Computed values

- Au$_4$YMg$_3$ (P4/mmm, #123): PET-OMAD-S (machine-learned potential) volume per atom 18.7 Å³ per atom
- PdPt$_4$La (F$\bar{4}$3m, #216): r²SCAN volume per atom 18.2 Å³ per atom
- Zr$_4$N (Pm$\bar{3}$m, #221): PBEsol volume per atom 18.4 Å³ per atom
- GaBiO$_2$S (P4mm, #99): SevenNet-l3i5 (machine-learned potential) volume per atom 16.5 Å³ per atom
- Hg$_2$Zn$_3$CdS$_5$Se (Cm, #8), (001) plane strained biaxially by +3.6%: Stillinger-Weber (force field) volume per atom 23.7 Å³ per atom
- LaY2In3 (P4/mmm): vdW-DF3-opt1 volume per atom 26.9 Å³ per atom
- Ni$_2$ZrSi$_2$ (I4/mmm, #139): r²SCAN volume per atom 13.6 Å³ per atom [expt.: volume = 13.61 Å³/atom (diffraction)]
- CaIrO3-type MgSiO$_3$, +1% [010] uniaxial strain: r²SCAN volume per atom 8.2 Å³ per atom [expt.: unstrained MgSiO3 (Pbca): volume = 10.41 Å³/atom (diffraction)]
- PtRuW$_2$ (Pmmm, #47): r2SCAN+rVV10 volume per atom 14.8 Å³ per atom
- InLuY$_2$Mg$_2$ (P$\bar{3}$m1, #164): PBEsol volume per atom 25.4 Å³ per atom
- TiCu2Sn (P4/mmm): r2SCAN+rVV10 volume per atom 15.2 Å³ per atom
- ordered Hf$_{0.5}$Zr$_{0.5}$O$_2$ (Pmmn, #59), (2+2) SL: PBEsol volume per atom 11.0 Å³ per atom